When VMo4Si10 (space group I4/mmm) (under 7.5 GPa) is calculated with DFT-PBEsol, the cell volume per atom is 12.7 Å^3/atom. We ran DFT-r2SCAN on ZrSnTe (space group P4/nmm) (remark: without LO-TO splitting) and found that its highest Γ-point phonon frequency is 211 1/cm. We ran GFN1-xTB (tight binding) on VSi5C6 (space group P-4m2) (at 10 GPa) and found that its density of states N(E) averaged over approximately EF ± 0.4 eV is 0.368 states/eV per atom. We ran DFT-PBE on ordered Ga0.8Al0.2P (space group Cm) (+2% biaxial strain parallel to (001)) and found that its longest Ga bond length in the first coordination shell is 2.418 angstrom and its out-of-plane strain ε⊥ for the (001) orientation is -1.351 %. We ran MACE-MPA-0 (machine-learned potential) on RuNiAl2 (space group P4/mmm) (+4.5% shear deformation between [100] and [001]) and found that its frequency of the lowest Γ-point optical mode (negative values denote imaginary frequencies) is 147.8 1/cm. When Cu2CoAl (space group P3m1) is calculated with DFT-PBE, the density of states N(E) averaged over approximately EF ± 0.2 eV is 0.707 states/eV per atom, the average Fermi velocity is 3.291 10⁵ m/s and the spin polarisation near the Fermi level is -38.23 %. We ran DFT-PBE on TaMoO4 (space group P2_1/c) (+3.38% shear deformation between [001] and [010]) and found that its net magnetic moment μ is 0.49 μB/atom. When phenacite-type germanium nitride (+0.5% biaxial strain parallel to (0001)) is calculated with DFT-PBEsol (remark: doubtful), the hole effective mass mh* harmonically averaged over directions is 4.361 mₑ. When ordered TiGe0.25Si1.75 (space group C2) is calculated with DFT-r2SCAN, the d_min(Si–first shell) is 2.498 angstrom and the longest Si bond length in the first coordination shell is 3.258 angstrom. When Cs2CdSe2O6 (space group R-3m) (same cell size and shape as Rb2CdSe2O6) is calculated with DFT (LDA) (remark: without LO-TO splitting), the highest Γ-point phonon frequency is 820 1/cm. We ran PET-OMat-S (machine-learned potential) on TaRuRhAl (space group P4mm) (remark: without LO-TO splitting) and found that its highest Γ-point phonon frequency is 330 1/cm. When CsLiH4SO5 (space group Cm) (-1.5% biaxial strain parallel to (001)) is calculated with DFT-PBE, the ΔE vs. the undeformed cell is 1.249 meV/atom and the average of the two in-plane principal stresses (tension taken as positive) is -0.755 GPa. When CoNiGeSi (space group Pm) is calculated with DFT-PBE, the enthalpy of formation is -0.36 eV per atom. We ran DFT-r2SCAN on rutile NbO2 (space group P42/mnm) and found that its cell volume per atom is 11.8 Å^3/atom. Experiment gives NbO2 (I41/a) a volume of 11.69 Å³/atom (diffraction). When K4CdP2 (space group R-3m) ([11-20] axis strained uniaxially by -0.8%) is calculated with SevenNet-l3i5 (machine-learned potential), the cell volume per atom is 36.5 Å^3/atom. When ordered ScRuAs0.5P0.5 (space group P-6) is calculated with DFT-PBE, the density of states N(E) averaged over approximately EF ± 0.4 eV is 0.381 states/eV per atom. When K2ClBr (space group P4/mmm) (at 4.5 GPa) is calculated with DFT-PBE, the hole effective mass mh* harmonically averaged over directions is 1.171 mₑ. We ran DFT-PBE on an atomically thin sheet of BiInSe3 (uniaxial strain of +3.6% in the sheet plane, transverse to the shortest primitive vector) and found that its unit cell dimension a is 4.034 angstrom, its b lattice parameter is 7.371 angstrom, its mean nearest-neighbour distance is 2.793 angstrom, its thickness t measured between outermost atomic centres is 6.767 angstrom, its d_min(Se–first shell) is 2.729 angstrom and its longest Se bond length in the first coordination shell is 3.174 angstrom. We ran MACE-MPA-0 (machine-learned potential) on ordered CoGe0.25Si0.75 (space group R3) (-1.2% biaxial strain parallel to (10-10)) and found that its ΔE vs. the undeformed cell is 4.464 meV/atom and its average of the two in-plane principal stresses (tension taken as positive) is -5.458 GPa. We ran DFT-PBEsol on RbWO3 (space group Pm-3m) and found that its density of states N(E) averaged over approximately EF ± 0.2 eV is 0.205 states/eV per atom. We ran DFT-PBEsol on ordered In0.5Al0.5As0.25Sb0.75 (space group Pmm2) and found that its bulk elastic modulus is 51 GPa. When Ba3TaSn2O9 (space group P4/mmm) is calculated with MACE-MPA-0 (machine-learned potential) (remark: without LO-TO splitting), the highest Γ-point phonon frequency is 580 1/cm. We ran DFT-PBE on Y2ScAlO6 (space group P-6m2) and found that its hole effective mass mh* harmonically averaged over directions is 1.513 mₑ. We ran r2SCAN+D3(BJ) on TiSnS4 (space group P3m1) and found that its ρ_calc is 3.839 g/cm^3, its mean nearest-neighbour distance is 2.493 angstrom, its unit cell dimension a is 3.543 angstrom, its unit cell dimension c is 11.73 angstrom and its average nearest-neighbor distance at the 6-coordinate Ti site is 2.450 angstrom. We ran DFT-PBE on TiVO3 (space group R3c) (+2% biaxial strain parallel to (10-10)) and found that its highest spin magnetic moment among all atomic sites is 1.841 μB, its ΔE vs. the undeformed cell is 7.587 meV/atom and its average of the two in-plane principal stresses (tension taken as positive) is 6.111 GPa. We ran optB88-vdW on PtNiGeSi (space group P21/m) (on the lattice of PtPdGeSi) and found that its density of states N(E) averaged over approximately EF ± 0.2 eV is 0.381 states/eV per atom. We ran DFT (LDA) on ordered Ta0.5Nb0.5Ru3 (space group P4/mmm) (+0.8% biaxial strain parallel to (001)) and found that its out-of-plane strain ε⊥ for the (001) orientation is -0.923 %. We ran DFT (LDA) on MoTi2Al (space group Fm-3m) and found that its enthalpy of formation is -0.33 eV per atom. We ran DFT-PBEsol on Ta3Al5 (space group Pmmm) and found that its cell volume per atom is 16.0 Å^3/atom. When CoNiF4 (space group P2_1/c) ([010] axis strained uniaxially by -1.5%) is calculated with DFT-PBEsol, the calculated bandgap is 0.36 eV. We ran revPBE on delta-tungsten mononitride (space group P-6m2) and found that its cell volume per atom is 10.4 Å^3/atom. In the lab, it shows a volume of 10.23 Å³/atom (diffraction). We ran PW91 on a sheet of ZnLu2S4 (remark: doubtful: the smearing may have much effect on the result) and found that its calculated bandgap is 0.16 eV.